B3V3N8 (space group P-6), -4.5% uniaxial strain along [1-100] / DFT-PBEsol / DOS within ~0.4 eV of E_F 0.156 states/eV per atom / elastic strain energy 12.12 meV per atom / uniaxial stress σ (positive in tension) -8.716 GPa
gamma-VH2 (space group Fm-3m) / DFT-PBEsol / DOS within ~0.4 eV of E_F 0.480 states/eV per atom / maximum phonon frequency at Γ (simulation cell) 1454 cm⁻¹
Fe2 Ir1 Pd1 (space group P4/mmm), -1.6% biaxial strain parallel to (001) / revPBE (remark: doubtful: the average over energy may be far from the value at the Fermi level itself, and can even change the other way) / DOS within ~0.4 eV of E_F 0.780 states/eV per atom
C5 Sn6 (space group C2/m), applied [010]–[001] shear of +6.75% / DFT (LDA) / DOS within ~0.4 eV of E_F 0.296 states/eV per atom
B2 In1 P3 (space group P-6m2) / r2SCAN+D3(BJ) / DOS within ~0.4 eV of E_F 0.272 states/eV per atom
Fe1 Se1 (space group Cmme) / DFT (LDA) / DOS within ~0.4 eV of E_F 0.687 states/eV per atom / largest local magnetic moment (spin contribution) 1.265 μ_B
Mo2 Si10 W3 (space group C2/m) / DFT-PBEsol / DOS within ~0.4 eV of E_F 0.123 states/eV per atom
N2 Ta1 Ti1 (space group Imm2), Imm2-type order, 75% pairs of dissimilar atoms / DFT-PBE / DOS within ~0.4 eV of E_F 0.583 states/eV per atom / relative energy taking the Imm2 atomic ordering with 62% unlike-species pairs as zero -7.598 meV per atom
SrAsNO2 (space group I4/mcm), on the lattice of SrSbNO2 / DFT-r2SCAN (remark: doubtful) / DOS within ~0.4 eV of E_F 0.389 states/eV per atom
Nb1 Se5 Ta1 (space group Cmcm), at 1 gigapascals / DFT-r2SCAN / DOS within ~0.4 eV of E_F 0.465 states/eV per atom
Cr1 Mn3 O8 (space group C2/m), +1.6% uniaxial deformation along [001] / DFT-PBE / DOS within ~0.4 eV of E_F 0.293 states/eV per atom / spin polarisation in the vicinity of the Fermi level -45.29 % / largest local magnetic moment (spin contribution) 2.532 μ_B / elastic strain energy 0.712 meV per atom / uniaxial stress σ (positive in tension) 1.741 GPa
Mo1 Se2 Te6 W3 (space group Pm), -1% biaxial strain parallel to (001) / optB88-vdW / DOS within ~0.4 eV of E_F 0.277 states/eV per atom
Al12 Mo2 Nb1 Ta1 (space group Pmmm), +3% biaxial (001) strain at constant perpendicular cell length / DFT-PBEsol / DOS within ~0.4 eV of E_F 0.420 states/eV per atom / elastic strain energy 27.66 meV per atom / half-trace of the in-plane stress tensor (compression negative) 9.142 GPa
TaVN2 (space group P3m1), -2% uniaxial strain along [0001] / DFT-r2SCAN / DOS within ~0.4 eV of E_F 0.536 states/eV per atom / uniaxial stress σ (positive in tension) -11.47 GPa
Al2 C4 Mo3 Ti3 (space group P-3m1) / DFT-r2SCAN / DOS within ~0.4 eV of E_F 0.364 states/eV per atom
Ge1 Pt4 Si3 (space group P21) / WC / DOS within ~0.4 eV of E_F 0.274 states/eV per atom
Co9 Nb1 Ti1 V1 (space group P4mm) / DFT-r2SCAN / DOS within ~0.4 eV of E_F 1.045 states/eV per atom
N2 Nb1 Ta1 (space group P2/m), at 12 gigapascals / DFT-PBE / DOS within ~0.4 eV of E_F 0.404 states/eV per atom
Pb2CGe (space group P3m1) / BLYP / DOS within ~0.4 eV of E_F 0.311 states/eV per atom
Ca3 O4 Ta1 (space group Pm-3m) / PW91+U (remark: doubtful) / DOS within ~0.4 eV of E_F 0.340 states/eV per atom
brunogeierite (Fe2GeO4), at the lattice parameters of Co2GeO4 / DFT-r2SCAN / DOS within ~0.4 eV of E_F 0.386 states/eV per atom / spin polarisation in the vicinity of the Fermi level -99.44 % / largest local magnetic moment (spin contribution) 3.629 μ_B; vs lab value: Fe2GeO4 (Fd-3m): ordered moment 3 μB (for Fe, give or take 0.1, in a non-coplanar order with six propagation vectors, by neutron diffraction, on a single crystal)
Re2W3S5Se5 (space group Cm) / PBE+D3(BJ) / DOS within ~0.4 eV of E_F 0.233 states/eV per atom
C2 Mo1 Si1 (space group P3m1), at 8 gigapascals / DFT (LDA) / DOS within ~0.4 eV of E_F 0.385 states/eV per atom
Cl1 Nb1 P1 (space group P-6m2), at 6 gigapascals / DFT-r2SCAN / DOS within ~0.4 eV of E_F 0.551 states/eV per atom
MnFe2 (space group C2/m) / DFT-PBEsol (remark: doubtful) / DOS within ~0.4 eV of E_F 1.193 states/eV per atom / largest local magnetic moment (spin contribution) 1.422 μ_B
Si8 Ti4 V1 Zr3 (space group Pmm2) / DFT-PBEsol / DOS within ~0.4 eV of E_F 0.587 states/eV per atom
Al2 La3 O9 Ru1 (space group Cmmm) / DFT (LDA) / DOS within ~0.4 eV of E_F 0.171 states/eV per atom
pyrochlore Nd2Ir2O7, +3% biaxial strain parallel to (001) / DFT-PBE (remark: doubtful: the average over energy may be far from the value at the Fermi level itself, and can even change the other way) / DOS within ~0.4 eV of E_F 0.926 states/eV per atom / spin polarisation in the vicinity of the Fermi level 52.72 %
PdNiGeSi (space group Pm), at 3 GPa / DFT (LDA) / DOS within ~0.4 eV of E_F 0.284 states/eV per atom
Ba2FeTaO6 (space group P4/mmm), spins ferromagnetic / DFT-PBEsol / DOS within ~0.4 eV of E_F 0.172 states/eV per atom / spin polarisation in the vicinity of the Fermi level -49.85 % / largest local magnetic moment (spin contribution) 3.587 μ_B
Ta4Se5S3 (space group Cm) / vdW-DF-cx / DOS within ~0.4 eV of E_F 0.603 states/eV per atom
Pu2C3-type Y2C3 / DFT-PBEsol / DOS within ~0.4 eV of E_F 0.358 states/eV per atom